First-principles data

Formula & Space group & System & Functional & Result & measured \\
\hline
Ag$_4$In$_5$Sn$_3$ & #8 & - & PW91 & computed E$_g$ 0.0 eV & - \\
orthorhombic W₃ReS₈ & Pmm2 & Cl_{S} (site 4 of 4), 12.5% Cl-doped & DFT (LDA) & density of states within about 0.4 eV of the Fermi energy 0.190 states/eV per atom & - \\
AuK$_5$P$_2$ & #194 & - & PET-OMAD-S (machine-learned potential) & volume per atom 32 Å^3/atom & volume = 32.18 Å³/atom (diffraction) \\
Ta3VO10 & Amm2 & neutral O vacancy (site 5 of 6), 28-atom cell & DFT (PBE) & computed widest DOS gap near the Fermi level E$_F$ 2.023 eV; computed electronic gap between occupied and empty levels 0.000 eV & - \\